Calculated properties

Compound  Symmetry  Case  Functional  Result  measured
YAlS3  Pnma  -  r²SCAN+rVV10  bulk modulus 93 GPa  -
HfGeNbN4  No. 20  -  DFT (r2SCAN)  density 8.07 g/cm³; cohesive energy 6.12 eV/atom; states at Fermi level 0.151 per eV per atom  -
Zn3MgSe4  No. 121  -  r²SCAN, averaged at 300 K, over all directions  mean hole mass 0.80 mₑ  -
Nb5Ta2Zr5O5N15  No. 8  -  DFT (r2SCAN)  density 6.08 g/cm³; energy above competing phases 9 meV/atom; cohesive energy 6.93 eV/atom  -
Sc7MgN8  No. 225  spin-orbit: if heavy  phonons alone in r²SCAN, at 300 K  phonon-limited resistivity at 300 K 19.71 μΩ cm; mean free path of electrons at 300 K in r2SCAN, with any correction for spin-orbit coupling 16.6 nm  -
Zn4CuO5  No. 82  -  r²SCAN+U+rVV10  formation energy -1.44 eV per atom  -
thoreaulite (Ta2SnO6)  -  -  DFT (r2SCAN)  computed band gap 2.45 eV  -
MnCaSi2O6  No. 15  -  r²SCAN+U  volume 11.6 Å³ per atom  volume = 11.65 Å³/atom (diffraction)
SnAu11Ba  No. 12  -  DFT (r2SCAN)  highest vibration at Γ, without the longitudinal shift 202 cm⁻¹; lowest optical vibration -30 cm⁻¹  -
rock-salt CsH  Fm-3m  -  r²SCAN+rVV10  formation energy -0.29 eV per atom  formation enthalpy = -49.9 kJ/mol (NaCl type, 298 K)
Bi6LaSr7Br2  No. 8  -  r²SCAN+rVV10  bulk modulus 33 GPa  -
In2MgSe2I2  No. 166  temperature: 300, mass of: I, mass: 35.5  Boltzmann equation in r²SCAN+rVV10, with I's mass set to 35.5  mean lattice thermal conductivity at 300 K by the Boltzmann equation in r2SCAN, with one element's mass changed 5.25 W/(m K); lattice thermal conductivity in its best direction at 300 K by the Boltzmann equation in r2SCAN, with one element's mass changed 7.59 W/(m K); lattice thermal conductivity in its worst direction at 300 K by the Boltzmann equation in r2SCAN, with one element's mass changed 0.57 W/(m K); ratio of the best direction's lattice thermal conductivity to the worst's at 300 K by the Boltzmann equation in r2SCAN, with one element's mass changed 13.41; mean lattice thermal conductivity with one isotope of each element at 300 K by the Boltzmann equation in r2SCAN, with one element's mass changed 5.31 W/(m K); mean width of the phonons, as a share of their frequency, at 300 K by the Boltzmann equation in r2SCAN, with one element's mass changed 1.70 %  -
Mn3Si  No. 221  -  DFT (r2SCAN)  density 6.51 g/cm³; energy above competing phases 51 meV/atom; cohesive energy 3.82 eV/atom; states at Fermi level 0.45 per eV per atom  Mn3Si (Fm-3m): density = 6.72 g/cm³
PdAg6Sn4Si6As12  I-43m  -  DFT (r2SCAN)  volume 22.9 Å³ per atom  -
(101)-oriented Ni2Fe surface  No. 139  -  DFT (r2SCAN)  work function 4.41 eV  -
MgLiGeSi2N5  No. 4  -  DFT (r2SCAN)  net magnetic moment 0.00 μB per atom  -